DFT results

Formula & Symmetry & Case & Method & Result & measured \\
\hline
Ruddlesden-Popper Ba$_3$Zr$_2$S$_7$ & P4$_2$/mnm & after r2SCAN+rVV10 structural relaxation & mBJ & calculated band gap 1.23 eV & band gap = 1.28 eV (single crystal, 295 K, photoluminescence peak) \\
orthorhombic NdGaO$_3$ & - & - & RPBE & lattice constant a 5.682 Å; lattice constant b 7.874 Å; lattice constant c 5.510 Å & a = 3.851 Å (perovskite, pseudocubic one-formula cell, on the paper's own axes) \\
PbB$_4$O$_7$ & Pmn2$_1$ & - & revPBE & volume 9.0 Å³/atom & volume = 8.58 Å³/atom (293 K, diffraction) \\
V$_2$GeC & P6$_3$/mmc & - & r2SCAN+rVV10 & bulk modulus 202 GPa & bulk modulus = 165 GPa (MAX phase) \\
K$_2$Ca(CO$_3$)$_2$ & R$\bar{3}$m & - & r2SCAN+rVV10 & cohesive energy 5.54 eV per atom & - \\
CaTe$_2$O$_5$ & P2$_1$/c & - & RPBE & energy of formation -1.50 eV/atom & - \\
TiRh$_3$ & Pm$\bar{3}$m & - & revPBE & volume 14.4 Å³/atom & volume = 13.96 Å³/atom (diffraction) \\
V4O7 & P-1 & - & RPBE & energy of formation -2.18 eV/atom & formation enthalpy = -631 kcal/mol (298 K) \\